6H-CSi [P6<sub>3</sub>mc], at 7.5 GPa by PET-OMat-S (machine-learned potential) → mean lattice thermal conductivity at 300 K 403.8 W/(m K), lattice thermal conductivity across the c axis at 300 K 450.2 W/(m K), lattice thermal conductivity along the c axis at 300 K 310.8 W/(m K), mean lattice thermal conductivity at 300 K with a single isotope of each element 458.3 W/(m K) [experiment: CSi (6H, P63mc) at ambient pressure: thermal conductivity = 4.9 W/(cm K) (300 K), thermal conductivity = 490 W/(m K) (single crystal, in the basal plane, 300 K, high purity), thermal conductivity = 273 W/(m K) (single crystal, along c, 300 K, semi-insulating)]
CdI2-type Se<sub>2</sub>Sn by r2SCAN+D3(BJ) (remark: doubtful: two programs disagree under rVV10) → mean lattice thermal conductivity at 300 K 6.945 W/(m K), lattice thermal conductivity along the c axis at 300 K 1.311 W/(m K), mean lattice thermal conductivity at 300 K with a single isotope of each element 7.077 W/(m K) [experiment: thermal conductivity = 0.9 W/(m K) (single crystal, along c, 300 K, laser flash)]
In<sub>2</sub>NP [P-4m2] by DFT (PBEsol) (remark: metallic, and in good metals electrons carry most of the heat; the lattice part leaves out scattering by electrons, so may be too high) → mean lattice thermal conductivity at 300 K 27.86 W/(m K), lattice thermal conductivity across the c axis at 300 K 29.89 W/(m K), mean lattice thermal conductivity at 300 K with a single isotope of each element 27.94 W/(m K)
Al<sub>2</sub>GaInN<sub>4</sub> [P-42m], +2.4% biaxial strain in the (110) plane by PET-OMat-S (machine-learned potential) → mean lattice thermal conductivity at 300 K 60.23 W/(m K), lattice thermal conductivity across the c axis at 300 K 64.92 W/(m K), lattice thermal conductivity along the c axis at 300 K 50.86 W/(m K), mean lattice thermal conductivity at 300 K with a single isotope of each element 61.13 W/(m K)
Ag<sub>2</sub>CaO<sub>4</sub> [I4<sub>1</sub>/a] by PET-OMat-S+D3(BJ) (machine-learned potential) → mean lattice thermal conductivity at 300 K 11.10 W/(m K), lattice thermal conductivity across the c axis at 300 K 11.31 W/(m K), lattice thermal conductivity along the c axis at 300 K 10.66 W/(m K), mean lattice thermal conductivity at 300 K with a single isotope of each element 11.19 W/(m K)
Mg<sub>3</sub>O<sub>4</sub>Zn [C2/m], at 6 GPa by DFT (r2SCAN) → mean lattice thermal conductivity at 300 K 19.39 W/(m K), mean lattice thermal conductivity at 300 K with a single isotope of each element 20.52 W/(m K)
2H-S<sub>2</sub>W [P6<sub>3</sub>/mmc], -2% biaxial strain in the (0001) plane by PET-OMAD-S+D3(BJ) (machine-learned potential) → mean lattice thermal conductivity at 300 K 139.1 W/(m K), lattice thermal conductivity across the c axis at 300 K 204.7 W/(m K), lattice thermal conductivity along the c axis at 300 K 7.794 W/(m K), mean lattice thermal conductivity at 300 K with a single isotope of each element 184.5 W/(m K) [experiment: unstrained S2W (P63/mmc): thermal conductivity = 53 W/(m K) (bilayer), thermal conductivity = 124 W/(m K) (in the basal plane, 295 K), thermal conductivity = 2.9 W/(m K) (along c, 295 K, frequency-domain thermoreflectance)]
InS [Pnnm] by DFT (r2SCAN) → mean lattice thermal conductivity at 300 K 6.293 W/(m K), mean lattice thermal conductivity at 300 K with a single isotope of each element 6.308 W/(m K)
InTe [P-6m2] by PET-OMAD-S+D3(BJ) (machine-learned potential) → mean lattice thermal conductivity at 300 K 2.778 W/(m K), lattice thermal conductivity across the c axis at 300 K 3.439 W/(m K), lattice thermal conductivity along the c axis at 300 K 1.455 W/(m K), mean lattice thermal conductivity at 300 K with a single isotope of each element 2.804 W/(m K) [experiment: InTe (I4/mcm): thermal conductivity = 0.5 W/(m K) (300 K, lattice part, approximate), thermal conductivity = 1 W/(m K) (300 K), thermal conductivity = 1.2 W/(m K) (single crystal, along c, 300 K, less the electrons' part, PPMS thermal transport option)]
Cd3HgSe4 [R3m] by PET-MAD-S 1.6 (machine-learned potential) → mean lattice thermal conductivity at 300 K 1.181 W/(m K), lattice thermal conductivity across the c axis at 300 K 1.412 W/(m K), lattice thermal conductivity along the c axis at 300 K 0.719 W/(m K), mean lattice thermal conductivity at 300 K with a single isotope of each element 1.191 W/(m K)
GePtS [Pca2<sub>1</sub>] by PET-MAD-S 1.6 (machine-learned potential) → mean lattice thermal conductivity at 300 K 23.80 W/(m K), mean lattice thermal conductivity at 300 K with a single isotope of each element 24.63 W/(m K)
Mg<sub>4</sub>O<sub>5</sub>Zn [I4/m], +1% biaxial strain in the (100) plane by PET-MAD-S 1.6 (machine-learned potential) → mean lattice thermal conductivity at 300 K 13.50 W/(m K), lattice thermal conductivity across the c axis at 300 K 12.89 W/(m K), lattice thermal conductivity along the c axis at 300 K 14.70 W/(m K), mean lattice thermal conductivity at 300 K with a single isotope of each element 13.84 W/(m K)